First-principles data

rock-salt PbTe; PBEsol; bulk modulus 45 GPa [lab value: bulk modulus = 40.1 GPa]
Ga2AlBN4 in P-42m, (001)-plane biaxial strain: +1.5%; PBEsol; bulk modulus 213 GPa
LiGaO2 in I41/amd; HSE06@PBE; computed smallest direct gap 5.351 eV [lab value: LiGaO2 (Pna21): band gap = 5.6 eV (powder, optical band gap)]
zinc-blende BeSe; GW (G0W0@LDA); computed band gap 3.64 eV [lab value: band gap = 4.3 eV (adamantine, 300 K)]
zinc-blende AlAs in F-43m; optB86b-vdW (remark: without LO-TO splitting); highest zone-center phonon 351 cm-1 [lab value: highest zone-centre phonon = 363 cm⁻¹ (zinc blende, Raman)]
NiH in Fm-3m; r2SCAN; volume 6.2 Å³/atom
NiAs-type MgSe in P63/mmc; PET-OMAD-S (machine-learned potential); formation energy -1.26 eV/atom [lab value: MgSe (phase not stated): formation enthalpy = -272.9 kJ/mol, or -1.414 eV/atom]
δ-HfN; r2SCAN; density of states within about 0.2 eV of the Fermi level 0.300 states/eV per atom; mean Fermi velocity 11.06 10⁵ m/s; Drude plasma energy (mean over directions) 9.351 eV; resistivity times mean free path, ρλ (mean over directions) 6.513 10⁻¹⁶ Ω m² [lab value: HfN (Fm-3m): plasma energy = 8.01 eV (film, 295 K, Drude-Lorentz fit to published optical spectra)]